Computed values

Compound & Space group & System & Functional & Remark & Result & expt. \\
\hline
Na2 Nb1 O6 Ta1 & #148 & uniaxially strained by -1% along [0001] & DFT-PBE & - & strain energy per atom 0.916 meV/atom; longitudinal stress in uniaxial tension (+) or compression (−) -2.112 GPa & - \\
KScSiO4 & P63 & - & SCAN & - & formation energy per atom -3.15 eV atom⁻¹ & - \\
rutile-type silica & - & - & DFT-PBE & doubtful & C$_{12}$ 166.6 GPa; Poisson's ratio ν$_{H}$ in the Hill approximation 0.200; polycrystalline P-wave velocity 11.43 km s⁻¹ & C12 = 211 GPa (stishovite (rutile structure), 298 K), Poisson's ratio = 0.217 (stishovite), longitudinal speed of sound = 11.92 km/s (stishovite, 300 K) \\
Al1 Ga1 N2 & #156 & ε$_{biax}$ = +2% in the (11$\bar{2}$0) plane & DFT-PBEsol & - & lowest optical phonon frequency at Γ (imaginary shown as negative) 178.9 1/cm; mean electronic dielectric constant ε$_{∞}$ 5.245; isotropically averaged refractive index n(λ → ∞) 2.290 & Al0.5Ga0.5N (alloy, P63mc): electronic permittivity = 4.4 (film, in the basal plane, infrared ellipsometry) \\
C1 Ge1 Si1 Sn1 & #25 & - & LAK & doubtful: it includes the strain energy of another functional's geometry & formation energy per atom 0.54 eV atom⁻¹ & - \\
O8 Ti3 Zr1 & #8 & under 20 GPa & GFN1-xTB (tight binding) & - & reciprocal of the direction-averaged inverse hole effective mass 0.925 m_e & - \\
chromium sulfide bromide & - & sheet, in-plane uniaxial ε = +1.2%, ⊥ shortest lattice translation & WC & - & maximum spin magnetic moment on a single atom 3.255 Bohr magnetons & - \\
GeSi2C2 & R3m & +1.6% biaxial strain in the (0001) plane & LAK & - & computed band-gap energy 0.00 eV & - \\
CdZn2O3 & I-4m2 & - & DFT-PBE & - & V/N 13.8 Å³/atom & - \\
Cs2MoNaF6 & Fm-3m & - & DFT-r2SCAN & - & total magnetic moment per atom 0.30 Bohr magnetons per atom & - \\
Fe1 Ni3 & #166 & ε$_{biax}$ = +3% in the (0001) plane, all other strains zero & PW91 & - & computed band-gap energy 0.00 eV & - \\
C2 Ta3 W1 & #164 & P$\bar{3}$m1 ordered phase, 25% dissimilar pairs & PET-MAD-S 1.6 (machine-learned potential) & - & formation energy per atom -0.56 eV atom⁻¹ & - \\